DFT results

lutetium niobate (LuNbO$_{4}$) in P2$_{1}$ by MACE-MPA-0 (machine-learned potential) => heat of formation -3.24 eV atom⁻¹
CuAu-I Ga$_{0.5}$Al$_{0.5}$As, V$_{As}^{0}$, 64-atom supercell, elemental reference states by r²SCAN (remark: doubtful: it includes the strain energy of another functional's geometry) => defect formation enthalpy ΔH$_{f}$ 3.93 eV
Sn$_{3}$CuO$_{4}$ in P4mm by PBE+D3(BJ) => unit cell dimension a 3.839 angstrom, c-axis lattice parameter 8.839 angstrom
InGaAlP$_{3}$(010) slab in Imm2, 9.9 Å slab by HSE06@PBE => electron affinity χ 4.14 eV
zinc-blende GaN in F-43m, (110) surface, 11.1 Å film by HSE06@PBE => electron affinity χ 3.84 eV; vs lab value: GaN (P63mc): electron affinity = 4.1 eV
ordered In$_{0.5}$Ga$_{0.25}$Al$_{0.25}$P(010) slab in Cm, 6.0 Å slab by HSE06@PBE => theoretical E$_{gap}$ 1.78 eV; vs lab value: bulk In0.5Ga0.25Al0.25P (alloy, F-43m): band gap = 2.25 eV (disordered alloy, at direct-indirect crossover composition)
ordered Mg$_{0.25}$Cd$_{0.25}$Zn$_{0.5}$Te in Cm by MACE-MPA-0 (machine-learned potential) => polycrystalline shear modulus in the Voigt-Reuss-Hill approximation 15.55 GPa, VRH Young's modulus 41.25 GPa, Poisson's ratio (Hill) 0.327, v$_{L}$ (polycrystal) 3.493 km s⁻¹, transverse acoustic velocity v$_{T}$ in polycrystalline form 1.773 km s⁻¹, elastic Debye temperature θ$_{D}$ 185.1 K
Ge$_{2}$SiN$_{4}$ in Pm, V$_{N}^{0}$ (site 8 of 8), 28-atom supercell, elemental reference states by PET-OMat-S (machine-learned potential) => defect formation enthalpy ΔH$_{f}$ 2.20 eV
ordered CdSe$_{0.1}$S$_{0.1}$Te$_{0.8}$ in Pm by r²SCAN => mean S–neighbor distance (4 nearest neighbors) 2.643 angstrom, mean Se–neighbor distance (4 nearest neighbors) 2.735 angstrom
NbW$_{3}$Te$_{4}$Se$_{4}$, isolated sheet by r²SCAN => work function Φ 5.18 eV
CoPd in Pmmn by r²SCAN => N(E) within ~0.2 eV of E$_{F}$ 0.901 states/eV per atom, ⟨v$_{F}$⟩ 3.480 10⁵ m/s, spin polarisation of the electronic states near the Fermi level -73.29 %, maximum local spin moment 2.075 μB; vs lab value: Co0.5Pd0.5 (alloy, Fm-3m): ordered moment = 1.97 μB (for Co, magnetic diffuse neutron scattering)
Na$_{2}$LiTe$_{3}$(100) slab in Cmcm, 21.1 Å slab by PET-MAD-S 1.6 (machine-learned potential) => surface energy per unit area 0.35 J m⁻²
scheelite calcium tungsten oxide(001) slab, 5.8 Å slab by GGA-PBE => nearest-neighbor distance averaged over all atoms 1.890 angstrom, slab thickness between the outermost nuclei 4.739 angstrom, minimum interatomic distance 1.778 angstrom
C11b Hf$_{2}$Cu, Mn$_{Hf}$, 1-in-18 replacement by SCAN => N(E) within ~0.4 eV of E$_{F}$ 0.632 states/eV per atom, spin polarisation of the electronic states near the Fermi level 11.84 %, total spin moment m$_{s}$ of the cell 3.479 μB, maximum local spin moment 3.902 μB
SnSb$_{2}$Te$_{4}$ in R-3m, isolated sheet, 2 ML by rev-vdW-DF2 => nearest-neighbor distance averaged over all atoms 3.078 angstrom, geometric thickness (center to center of the outermost atoms) 25.02 angstrom, mean layer spacing 13.89 angstrom
PdNi$_{5}$(100) slab in C2/m, 7.5 Å slab by r²SCAN => magnetic moment per atom 0.71 μ_B/atom